Calculated properties

rock-salt CaO in Fm-3m; vdW-DF-cx; lattice constant a: 4.774 Å [expt.: a = 4.8 Å (cF8)]
PdAg2O2 in Immm; MS2; lattice constant a: 2.970 Å; lattice constant b: 4.560 Å; lattice constant c: 9.924 Å [expt.: a = 3.008, b = 4.555, c = 9.898 Å (diffraction, on the paper's own axes)]
Si2ON2 in Cmc21; PBE; formation energy: -1.6 eV per atom [expt.: formation enthalpy = -925 kJ/mol, or -1.917 eV/atom (sinoite, 298.15 K)]
AlI3 in P21/c; LAK; volume: 43 Å³ per atom [expt.: volume = 41.17 Å³/atom (diffraction)]
TiBi12O20 in I23, with r2SCAN cell and atomic positions; r2SCANh; calculated least direct gap: 3.93 eV
calcite CaCO3 in R-3c; r²SCAN; calculated least direct gap: 5.87 eV
1T-titanium(IV) selenide; HSE06; formation energy: -1.3 eV per atom
skutterudite iridium triantimonide; B3LYP; volume: 26 Å³ per atom [expt.: volume = 24.73 Å³/atom (diffraction)]
C (carbon) in Fd-3m; PET-MAD, harmonic, on a structure that the potential relaxed and DFT didn't (remark: the same as without the splitting, since it has no polar mode); highest phonon at Γ with LO-TO splitting: 1262 cm⁻¹ [expt.: zone-centre LO phonon = 39.9 THz, or 1330 cm⁻¹ (diamond, 300 K, TO and LO degenerate at zone centre, Raman spectroscopy)]
rock-salt CaTe in Fm-3m; MS2; calculated least direct gap: 2.99 eV
cubic cobaltosic oxide; PBEsol (remark: without LO-TO splitting); highest zone-center phonon frequency: 639 cm⁻¹ [expt.: highest zone-centre phonon = 691 cm⁻¹ (spinel, 312 K, A1g, Raman-active modes only)]
In2Eu3P4 in Pnnm; r2SCANh; net magnetic moment: 2.3 μB per atom
Rb2Cu2TiS4 in P42/mcm; r2SCAN+D3; volume: 22 Å³ per atom [expt.: volume = 22.95 Å³/atom (153 K, diffraction)]
cubic RbBH4 in F-43m; LAK; bulk modulus: 17 GPa [expt.: RbBH4 (Fm-3m): bulk modulus = 14.5 GPa]
HgTe (mercury(II) telluride) in F-43m; r²SCAN; elastic constant C33: 50.2 GPa; elastic constant C44: 20.4 GPa; elastic constant C66: 20.4 GPa [expt.: C44 = 20.4 GPa (single crystal, 290 K)]
BiPS4 (bismuth tetrathiophosphate) in Ibca, geometry: r2SCAN-rVV10; G0W0 from r2SCAN, plus r2SCAN's shift by spin-orbit coupling; calculated least direct gap: 2.11 eV